Calculated properties

ordered W$_{0.5}$Mo$_{0.5}$S$_2$ (P$\bar{6}$m2, No. 187), Nb$_{\mathrm{W}}$, substituted fraction x = 1/4 | DFT (LDA) | calculated widest band gap in the vicinity of the Fermi level 0.422 eV | calculated electronic gap between occupied and empty levels 0.000 eV; vs expt.: undoped W0.5Mo0.5S2 (alloy, P63/mmc): band gap = 1.4 eV (photoluminescence at ambient conditions)
ordered LuTa$_{0.5}$Nb$_{0.5}$O$_4$ (P2, No. 3), Va$_{\mathrm{Lu}}^{0}$ (site 1 of 2), 24-site supercell | DFT-PBEsol | calculated widest band gap in the vicinity of the Fermi level 3.059 eV | calculated electronic gap between occupied and empty levels 0.000 eV